When cuprous ferrite (CuFeO$_{2}$) [I2$_{1}$3] is calculated with hybrid DFT (HSE06), the max. atomic moment is 3.77 Bohr magnetons, the net magnetization is 0.00 T and the energetic preference for ferromagnetism over the lowest-lying alternative ordering is -162 meV per magnetic atom. In experiments on CuFeO2 (delafosite, R-3m), the ordered moment is 4.4 μB (for Fe). In experiments on CuFeO2 (delafossite, rhombohedral, R-3m), the saturation moment per atom is 1.25 μB (powder, in a saturating field, 8 K, pulsed-field magnetization).
When PbFeO(BO3) [Pnma] is calculated with r²SCAN+U+rVV10, the max. atomic moment is 3.95 Bohr magnetons, the net magnetization is 0.00 T and the energetic preference for ferromagnetism over the lowest-lying alternative ordering is -39 meV per magnetic atom.
When bismuth iron palladium oxide (Bi$_{2}$FePdO$_{6}$) [Pm] is calculated with r²SCAN+U+rVV10, the max. atomic moment is 3.76 Bohr magnetons, the net magnetization is 0.00 T and the energetic preference for ferromagnetism over the lowest-lying alternative ordering is -114 meV per magnetic atom.
We ran DFT (r2SCAN) on copper zinc beryllium oxide (Cu$_{20}$Zn$_{3}$Be$_{7}$O$_{40}$) [P3m1] and found that its max. atomic moment is 1.03 Bohr magnetons, its net magnetization is 0.07 T and its energetic preference for ferromagnetism over the lowest-lying alternative ordering is -27 meV per magnetic atom.
When lanthanum cobalt silicide (LaCo$_{9}$Si$_{4}$) [I4/mcm] is calculated with DFT (PBEsol) (remark: the magnetic order is undecided), the max. atomic moment is 0.66 Bohr magnetons, the net magnetization is 0.22 T, the abs(P(E$_{F}$)) is 29 % and the energetic preference for ferromagnetism over the lowest-lying alternative ordering is 0.0 meV per magnetic atom.
When Mn5AgGe4 [R-3] is calculated with DFT (r2SCAN) (remark: the magnetic order is undecided), the max. atomic moment is 3.48 Bohr magnetons, the net magnetization is 1.18 T, the abs(P(E$_{F}$)) is 15 % and the energetic preference for ferromagnetism over the lowest-lying alternative ordering is 1 meV per magnetic atom.
We ran r²SCAN+U on Fe10V9O30 [P1] (remark: the magnetic order is undecided) and found that its max. atomic moment is 3.98 Bohr magnetons and its energetic preference for ferromagnetism over the lowest-lying alternative ordering is -65 meV per magnetic atom.
When YMnO$_{5}$B [Pnna] is calculated with r²SCAN+U, the max. atomic moment is 2.58 Bohr magnetons, the net magnetization is 0.00 T and the energetic preference for ferromagnetism over the lowest-lying alternative ordering is -18 meV per magnetic atom.
When ruthenium vanadium oxide (RuVO$_{4}$) [I4$_{1}$md] is calculated with r²SCAN+U, the max. atomic moment is 0.97 Bohr magnetons, the net magnetization is 0.20 T, the abs(P(E$_{F}$)) is 46 % and the energetic preference for ferromagnetism over the lowest-lying alternative ordering is -44 meV per magnetic atom.
When manganese titanium niobium nitride (MnTiNbN$_{2}$) [P4/nmm] is calculated with DFT (r2SCAN), the max. atomic moment is 2.61 Bohr magnetons, the net magnetization is 0.00 T, the abs(P(E$_{F}$)) is 0.00 % and the energetic preference for ferromagnetism over the lowest-lying alternative ordering is -130.1 meV per magnetic atom.
When KCr3O8 [C2/m] is calculated with r²SCAN+U, the max. atomic moment is 2.30 Bohr magnetons, the net magnetization is 0.00 T and the energetic preference for ferromagnetism over the lowest-lying alternative ordering is -6 meV per magnetic atom.
When copper nickel oxide (CuNiO$_{2}$) [I4$_{1}$/amd] is calculated with r²SCAN+U, the max. atomic moment is 1.65 Bohr magnetons, the net magnetization is 0.00 T and the energetic preference for ferromagnetism over the lowest-lying alternative ordering is -107 meV per magnetic atom.
When Ca3RhBi3 [P-3m1] is calculated with DFT (r2SCAN), the max. atomic moment is 0.51 Bohr magnetons and the abs(P(E$_{F}$)) is 39 %.
We ran r²SCAN+U on AgCrVO4 [Pnma] and found that its max. atomic moment is 2.42 Bohr magnetons, its net magnetization is 0.64 T and its energetic preference for ferromagnetism over the lowest-lying alternative ordering is 10 meV per magnetic atom.
When orthorhombic TlFeO4C [Pnma] is calculated with r²SCAN+U, the max. atomic moment is 3.84 Bohr magnetons, the net magnetization is 0.00 T and the energetic preference for ferromagnetism over the lowest-lying alternative ordering is -101 meV per magnetic atom.
When CmPS3 [P-1] is calculated with HSE06+D3, the max. atomic moment is 6.69 Bohr magnetons, the net magnetization is 0.00 T and the energetic preference for ferromagnetism over the lowest-lying alternative ordering is -6 meV per magnetic atom.